formula	symmetry	system	method	remark	result	lab value
perovskite KZnF3	Pm-3m	-	DFT-PBEsol	doubtful	hole eff. mass (directional harmonic avg.) 1.084 mₑ	-
dicalcium nitride	R-3m, no. 166	at 3 GPa	DFT-PBEsol	-	unit-cell edge length a 3.494 Å; lattice parameter c 18.30 Å; density ρ 2.425 g/cm3; mean NN distance 2.370 Å; shortest Ca–neighbor distance in the first coordination shell 2.370 Å; longest Ca bond length in the first coordination shell 2.370 Å	Ca2N (R-3m) at ambient pressure: a = 3.627, c = 18.972 Å (298 K, diffraction)